Computed values

Q: What does DFT (PBE) give for wurtzite MgS in P6_3mc (remark: without LO-TO splitting)?
A: The highest zone-center phonon is 327 cm⁻¹.
In the lab, MgS (Fm-3m) shows a highest zone-centre phonon of 240 cm⁻¹ (infrared spectroscopy).

Q: What does TPSS give for tetragonal RuAl2 in I4/mmm (under an applied pressure of 5 GPa) (remark: without LO-TO splitting)?
A: The highest zone-center phonon is 461 cm⁻¹.

Q: What does PET-MAD-S 1.6 (machine-learned potential) give for an ultrathin sheet of Al2BN3 (remark: without LO-TO splitting)?
A: The highest zone-center phonon is 1170 cm⁻¹.

Task: estimate the DFT (PBEsol) result for AlN (remark: without LO-TO splitting).
Answer: highest zone-center phonon 718 cm⁻¹
In the lab, AlN (F-43m) shows a highest zone-centre phonon of 646 cm⁻¹ (film, infrared spectroscopic ellipsometry).

Task: estimate the DFT (PBEsol) result for monoclinic TaNbV2O10 in Pm (under biaxial strain of +2.4% in the (100) plane, other dimensions fixed) (remark: without LO-TO splitting).
Answer: highest zone-center phonon 925 cm⁻¹

Task: estimate the DFT (PBEsol) result for HgPbTe2 in P4/mmm (remark: without LO-TO splitting).
Answer: highest zone-center phonon 103 cm⁻¹

Task: estimate the r2SCAN meta-GGA result for an ultrathin sheet of AgBiPCl (under an in-plane biaxial strain of +1%) (remark: without LO-TO splitting).
Answer: highest zone-center phonon 300 cm⁻¹

Task: estimate the DFT (PBEsol) result for orthorhombic Sn2GeSiO8 in Cmmm (remark: without LO-TO splitting).
Answer: highest zone-center phonon 801 cm⁻¹

Q: What does DFT (PBEsol) give for cubic AlGa3P4 in P-43m (under biaxial strain of +3% in the (001) plane, other dimensions fixed) (remark: without LO-TO splitting)?
A: The highest zone-center phonon is 397 cm⁻¹.

Q: What does DFT-LDA give for monoclinic GaInSb2 in C2/m (remark: without LO-TO splitting)?
A: The highest zone-center phonon is 143 cm⁻¹.

Q: What does MACE-MPA-0 (machine-learned potential) give for Cu2CN2 in I4/mmm (-1.5% biaxial strain in the (100) plane) (remark: without LO-TO splitting)?
A: The highest zone-center phonon is 1930 cm⁻¹.

Task: estimate the GFN1-xTB (tight binding) result for trigonal SiGe in P3m1 (under an applied pressure of 2 GPa) (remark: without LO-TO splitting).
Answer: highest zone-center phonon 454 cm⁻¹
Experiment gives Si0.5Ge0.5 (diamond-type random alloy, Fd-3m) a highest zone-centre phonon of 490 cm⁻¹ (film, 300 K, Raman scattering).

Q: What does WC give for wurtzite BP (under an applied pressure of 7.5 GPa) (remark: without LO-TO splitting)?
A: The highest zone-center phonon is 852 cm⁻¹.
When BP (zinc blende, F-43m) at ambient pressure is measured, the highest zone-centre phonon is 794 cm⁻¹ (300 K, Raman scattering).

Task: estimate the PET-OMAD-S+D3(BJ) (machine-learned potential) result for 2H-WSe2 in P63/mmc (at 6 GPa) (remark: without LO-TO splitting).
Answer: highest zone-center phonon 325 cm⁻¹
Experimentally, WSe2 (P63/mmc) at ambient pressure has a highest zone-centre phonon of 310 cm⁻¹ (resonant Raman scattering).

Q: What does GFN1-xTB (tight binding) give for trigonal LiTi3S6 in P-3m1 (remark: doubtful: it relaxed to a cell whose proportions differ from the given one's by over 8%; without LO-TO splitting)?
A: The highest zone-center phonon is 421 cm⁻¹.

Q: What does DFT (PBEsol) give for hexagonal-diamond Ge in P6_3/mmc (remark: without LO-TO splitting)?
A: The highest zone-center phonon is 286 cm⁻¹.
As measured, Ge (P63/mmc) has a highest zone-centre phonon of 299 cm⁻¹ (4-layer polytype, powder, Raman).